Calculated properties

α-cesium lead trichloride / r²SCAN / volume 36.5 Å³/atom; vs measured: volume 35.22 Å³/atom (diffraction)
SrLaCuIn (space group F-43m) / PET-MAD-S 1.6 (machine-learned potential) (remark: without LO-TO splitting) / top optical phonon 131 cm-1
B1 carborundum / HSE / density of states within about 0.2 eV of the Fermi level 0.070 states/eV per atom
LaAu3Ge (space group Cm) / GGA-PBEsol / energy of formation -0.58 eV/atom
In4GaP5 (space group Imm2) / PET-OMAD-S+D3(BJ) (machine-learned potential) / bulk modulus 73 GPa
LaPt2As2 (space group I4/mmm) / PET-OMAD-S (machine-learned potential) / elastic constant C11 137.9 GPa / elastic constant C12 139.0 GPa / elastic constant C13 95.33 GPa / elastic constant C33 177.3 GPa / elastic constant C44 11.15 GPa
ScRhPtZn (space group F-43m) / r²SCAN / density of states within about 0.2 eV of the Fermi level 0.445 states/eV per atom / mean Fermi velocity 3.943 10⁵ m/s / Drude plasma energy (mean over directions) 4.003 eV / resistivity times mean free path, ρλ (mean over directions) 16.25 10⁻¹⁶ Ω m²
high-pressure clinoenstatite (MgSiO3) (space group C2/c), at 4 GPa / HSE / theoretical smallest direct gap 6.954 eV; vs measured: MgSiO3 (enstatite, Pbca) at ambient pressure: band gap 8.8 eV (300 K, normal-incidence specular reflectance)